- orthorhombic ordered Cd₀.₂₅Zn₀.₇₅Se [#38]: PBE+D4 energy of formation -0.59 eV per atom
- hexagonal close-packed Ni, -1.6% [1-100] uniaxial strain: MEAM (force field) volume 10.9 Å³ per atom [experiment: unstrained Ni (Fm-3m): volume = 10.94 Å³/atom (diffraction)]
- CrSBr, nanosheet, uniaxial strain of +2.4% in the sheet plane, transverse to the shortest primitive vector: PBEsol+U net moment 1.00 μB per atom
- trigonal HfS₂ [#164], lattice fixed to that of HfSe₂: optB88-vdW shear modulus (Hill average) 15.58 GPa, Young's modulus (Hill average) 34.65 GPa, elastic constant C11 107.5 GPa, elastic constant C12 12.48 GPa, elastic constant C13 -2.56 GPa
- B2 RuGa [Pm-3m]: DFT (LDA) density of states within about 0.2 eV of the Fermi level 0.857 states/eV per atom, mean Fermi velocity 5.009 10⁵ m/s, shear modulus (Hill average) 106.8 GPa, Young's modulus (Hill average) 279.9 GPa, elastic constant C11 355.3 GPa, elastic constant C12 191.4 GPa
- Au5Sn [R32]: DFT-PBEsol density of states within about 0.2 eV of the Fermi level 0.266 states/eV per atom
- tetragonal ordered GeS₀.₂Se₀.₂Te₀.₆ [#107]: DFT-PBE hole mass (harmonic mean over directions) 0.069 m_e
- monoclinic ordered K₀.₅Li₀.₅NbO₃ [#5], ε_biax = +2.4% in the (001) plane: rSCAN (remark: doubtful) hole mass (harmonic mean over directions) 1.949 m_e
- hexagonal ordered W₀.₅Mo₀.₅S₂ [#187], ε_biax = +1.5% in the (0001) plane: GFN1-xTB (tight binding) (remark: doubtful: it relaxed to a cell whose proportions differ from the given one's by over 8%) volume 17.7 Å³ per atom
- TiSi4C5 [R3m]: r2SCANh theoretical band gap 1.85 eV
- orthorhombic ordered In₀.₇₅Ga₀.₂₅As₀.₇₅P₀.₂₅ [#38]: DFT-PBEsol volume 26.1 Å³ per atom
- rhombohedral InMn₂BiO₆ [#146]: DFT-HSE06 (remark: doubtful: the step to a band edge, which was taken from another method's bands, may not hold here) theoretical band gap 0.44 eV